Q: What does r²SCAN give for CrFe2Si2O8 (space group P-1, no. 2)?
A: The total magnetic moment per atom is 0.03 μ_B/atom.

Task: estimate the LDA result for TaZrSiN (space group R3m, no. 160).
Answer: enthalpy of formation -1.00 eV atom⁻¹

Task: estimate the rVV10 result for Ga2AlBAs4 (space group Pmm2) (remark: without LO-TO splitting).
Answer: ω_max(Γ) 614 cm^-1

Task: estimate the LDA result for a nanosheet of GaInSe3 (uniaxially strained in-plane by +2%, normal to a shortest lattice vector) (remark: doubtful).
Answer: electron affinity 6.15 eV

As measured, ZnS (P63mc) has a C33 of 138 GPa (single crystal, ultrasonic), a C44 of 28 GPa (single crystal, ultrasonic) and a Poisson's ratio of 0.31 (single crystal). As measured, ZnS (F-43m) has a Debye temperature of 346 K (from elastic constants, from measured elastic constants). As measured, ZnS (phase not stated) has a longitudinal speed of sound of 5.51 km/s. As measured, ZnS (sphalerite, F-43m) has a transverse speed of sound of 2.56 km/s (mean value for mineral).
Q: What does r²SCAN give for 2H-zinc(II) sulfide?
A: The elastic constant C33 is 155.6 GPa, the elastic constant C44 is 30.21 GPa, the ν_VRH is 0.303, the vL (polycrystal) is 5.538 km/s, the S-wave velocity of the polycrystalline material is 2.941 km/s and the θD^el is 364.0 K.

Task: estimate the GGA-PBE result for MoTiCN (space group R3m, no. 160).
Answer: enthalpy of formation -0.75 eV atom⁻¹

Task: estimate the LDA result for Sc2Y2La2O9 (space group P3m1, no. 156) (at the lattice parameters of La2Y2Lu2O9).
Answer: calculated bandgap 2.63 eV

Experimentally, Co2SiO4 (Pnma) has a formation enthalpy of -336.2 kcal/mol, or -2.083 eV/atom (298 K).
Task: estimate the PBE+U result for Co2SiO4 (dicobalt silicate) (space group P21/c, no. 14).
Answer: enthalpy of formation -2.15 eV atom⁻¹

Q: What does GGA-PBE give for PbSiGe2 (space group R3m)?
A: The cell volume per atom is 27.5 Å³/atom.

Task: estimate the PBE+D3 result for In2Ga2AlN5 (space group I-4m2).
Answer: calculated bandgap 0.69 eV

Q: What does GGA-PBEsol give for Rh3LuB2 (space group P6/mmm, no. 191)?
A: The ρ_calc is 11.04 g cm⁻³, the mean nearest-neighbour (NN) spacing is 2.331 Å, the length of lattice vector a is 5.320 Å, the c-axis lattice parameter is 3.102 Å and the average distance from the Rh site to its 4 nearest neighbors is 2.183 Å.

Task: estimate the r²SCAN result for Sr3Si2Sb4 (space group C2/c, no. 15).
Answer: calculated direct gap Eg,dir 0.795 eV

Q: What does GGA-PBEsol give for BaNa2NBr (space group P4/mmm, no. 123)?
A: The cell volume per atom is 24.7 Å³/atom.

Task: estimate the GGA-PBE result for Sr2ZrSnO6 (space group I4/m) (on the lattice of Sr2TiSnO6).
Answer: calculated direct gap Eg,dir 4.519 eV

Task: estimate the LDA result for AlGa5N6 (space group Cm, no. 8).
Answer: hole conductivity effective mass (directional harmonic mean) 0.423 m_e

Task: estimate the MEAM (force field) result for NiCoFe2 (space group P-6m2, no. 187) (+2% (11-20) biaxial strain).
Answer: cell volume per atom 11.7 Å³/atom

Q: What does GFN1-xTB (tight binding) give for NbV4N5 (space group R-3m, no. 166)?
A: The cell volume per atom is 8.0 Å³/atom.

Q: What does GGA-PBEsol give for GaFe2Mn (space group I4/mmm, no. 139) (+2.25% (001) biaxial strain) (remark: doubtful)?
A: The elastic strain energy is 11.55 meV/atom.

Q: What does HSE06@PBE give for a nanosheet of Sb2AsPS8?
A: The electron affinity is 4.37 eV.

Task: estimate the r2SCAN+rVV10 result for PdPt3Ge2Si2 (space group Pm, no. 6) (+0.8% [100] uniaxial strain).
Answer: electronic density of states near the Fermi level (within about 0.2 eV) 0.237 states/eV per atom

Task: estimate the GGA-PBE result for Ga6V2Tm3 (space group Pmmn, no. 59).
Answer: length of lattice vector a 5.604 Å, lattice constant b 9.171 Å and c-axis lattice parameter 8.097 Å

In experiments on Si (Fd-3m), the shear modulus is 64.1 GPa, the Poisson's ratio is 0.23 (substrate, approximate), the microindentation hardness is 1150 kgf/mm² and the longitudinal speed of sound is 9 km/s (anisotropic). In experiments on Si (phase not stated), the Young's modulus is 165 GPa (melt-infiltrated phase in composite matrix, nanoindentation).
Task: estimate the PET-OMat-S (machine-learned potential) result for R8 elemental silicon.
Answer: VRH shear modulus G 55.21 GPa, Hill-averaged Young's modulus 133.8 GPa, structural energy difference relative to the Ia-3 form 14.99 meV/atom, ν_VRH 0.211, empirical Vickers hardness estimate 8.337 GPa and vL (polycrystal) 7.683 km/s

Q: What does MACE-MPA-0 (machine-learned potential) give for AlGa5P5As (space group Cm, no. 8) (+1% biaxial (001) strain at constant perpendicular cell length)?
A: The elastic strain energy is 2.270 meV/atom and the mean in-plane stress (negative in compression) is 1.640 GPa.

Task: estimate the RPBE result for ZrSi2CGe2 (space group Cm, no. 8) (remark: doubtful).
Answer: electronic density of states near the Fermi level (within about 0.2 eV) 0.312 states/eV per atom

Task: estimate the revPBE+D3(BJ) result for bromellite (beryllium monoxide) (+2.4% (10-10) biaxial strain).
Answer: elastic strain energy 13.97 meV/atom and mean in-plane stress (negative in compression) 11.35 GPa

Q: What does PET-OMAD-S+D3(BJ) (machine-learned potential) give for ordered K2LiAs0.5P0.5 (space group Amm2, no. 38) (+3% (001) biaxial strain)?
A: The elastic strain energy is 6.124 meV/atom and the mean in-plane stress (negative in compression) is 1.125 GPa.

Task: estimate the GGA-PBEsol result for SiGe (space group R-3m).
Answer: calculated direct gap Eg,dir 0.311 eV

Task: estimate the MS2 result for NbLu3O7 (space group Cmmm, no. 65) (remark: doubtful: it includes the strain energy of another functional's geometry).
Answer: enthalpy of formation -3.29 eV atom⁻¹

As measured, unstrained CuAlO2 (delafossite, R-3m) has a highest zone-centre phonon of 767 cm⁻¹ (powder, Raman spectroscopy).
Task: estimate the PBEsol+D3(BJ) result for 2H-CuAlO2 (space group P63/mmc) (+1.2% biaxial strain in the (0001) plane) (remark: without LO-TO splitting).
Answer: ω_max(Γ) 838 cm^-1

When Na3Bi (P63/mmc) is measured, the formation enthalpy is -180 kJ/mol (powder, experimental enthalpy quoted from thermochemical tables).
Task: estimate the MS2 result for cubic trisodium bismuthide (remark: doubtful: it includes the strain energy of another functional's geometry).
Answer: enthalpy of formation -0.37 eV atom⁻¹

Q: What does PET-OMat-S (machine-learned potential) give for ordered Cd0.5Hg0.5Se (space group R3m, no. 160)?
A: The wavenumber of the lowest-lying optical phonon at the Brillouin zone centre (negative if imaginary) is 26.86 cm^-1.

Task: estimate the GGA-PBEsol result for γ-Zn3P2O8 (space group P21/c) (+1.5% shear strain between [001] and [010]).
Answer: elastic strain energy 0.217 meV/atom and shearing stress 0.486 GPa